DFT results

- Sc2GeTe4 (C2/m): DD-r2SCANH with spin-orbit coupling calculated energy gap 1.2 eV
- ZrW2O8 (P213): HSE06 hybrid DFT calculated energy gap 5.2 eV; vs experiment: band gap 4.0 eV
- LiTi2Al3 (P4/mmm): r2SCAN meta-GGA calculated energy gap 0.0 eV
- Li4CaP2 (R-3m): DD-RSH-CAM calculated energy gap 2.0 eV
- NaAg7Hf4(PO4)8 (P1): r2SCANh calculated energy gap 3.7 eV
- ZnAuB4C16N16 (C2/m): HSE06 hybrid DFT calculated energy gap 2.9 eV
- ZrSeS (P3m1): HSE06+D3 calculated energy gap 1.1 eV; vs experiment: ZrSeS (P-3m1): band gap 1.46 eV (single crystal, n-type, approximate)
- dysprosium zirconium tin oxide (Dy4Zr3SnO14) (R-3m): r2SCAN meta-GGA (remark: 4f levels left out) calculated energy gap 3.6 eV
- BiMgO3 (R3): HSE06 hybrid DFT calculated energy gap 2.0 eV
- Sc-Co compound Sc6Co5 (I4/mmm): r2SCAN meta-GGA calculated energy gap 0.0 eV
- monoclinic Sr2ScSbO6: r2SCAN+rVV10 calculated energy gap 4.6 eV
- Cu16RuMo7O32 (P1): HSE06 hybrid DFT calculated energy gap 1.0 eV
- AgAl5Se8 (P-42m): HSE06 hybrid DFT calculated energy gap 2.3 eV
- silver indium telluride (Ag2InTe3) (C2/m): HSE06 hybrid DFT calculated energy gap 0.0 eV
- La-Rh-Ga compound La11Rh4Ga9 (Cmmm): r2SCAN meta-GGA calculated energy gap 0.0 eV
- Sr3La(CN2)2F5 (Cm): r2SCAN+rVV10 calculated energy gap 4.3 eV